Simulation summary

InPS4 (I-4) by evGW0 from r²SCAN => minimum vertical QP gap in eigenvalue-only self-consistent GW with fixed W (evGW0) 4.27 eV [experiment: band gap = 3.44 eV]
Rh3Mg3Sb (R-3m) by r2SCAN => density ρ 7.01 g/cm^3, ΔE vs. competing phases 41 meV/atom, cohesive energy 4.00 eV atom⁻¹, N(EF) 0.46 per eV per atom
Ba2AuInO4 (P4/mmm) by r²SCAN+rVV10 => net magnetic moment μ 0.00 Bohr magnetons per atom
InYBa2Te5 (Cmc21) by r2SCAN => theoretical bandgap energy 1.12 eV [experiment: band gap = 1.36 eV (powder, diffuse reflectance)]
CdAlSbTe (R3m) by derived from HSE06, and from the study of doping limits (r²SCAN, against HSE06's band edges) => width of the Fermi-level window between the doping limits 1.17 eV
ZnCsF4 (P4/mmm) by r2SCAN => ΔHf -2.36 eV atom⁻¹
tetragonal CdCu2GeSe4, no spin by r²SCAN+rVV10 => ΔHf -0.40 eV atom⁻¹
Mg2Sc6C(331) surface (Fm-3m) by PBEsol => surface energy γ 1.44 J/m²